{"compound": "2H-CuInO2", "space_group": "P6_3/mmc", "method": "DFT-PBE", "calculated band-gap energy [eV]": 0.27}
{"compound": "alpha-Hf", "system": "at a pressure of 3 GPa", "method": "DFT (LDA)", "lowest Γ-point phonon frequency excluding acoustic modes (imaginary reported as negative) [cm^-1]": 73.84}
{"compound": "β-PdZn", "space_group": "P4/mmm", "lab value": "a = 2.899, c = 3.346 Å (diffraction)", "method": "DFT-PBEsol", "D_calc [g/cm^3]": 10.41, "average nearest-neighbor distance [Å]": 2.625, "a [Å]": 2.867, "cell parameter along the c axis [Å]": 3.335, "mean distance d_avg of the 12 nearest atoms from the Pd site [Å]": 2.705}
{"compound": "B2 AuLu", "lab value": "band gap 0 eV (CsCl type, a metal, no gap)", "method": "DFT-PBEsol", "calculated band-gap energy [eV]": 0.00}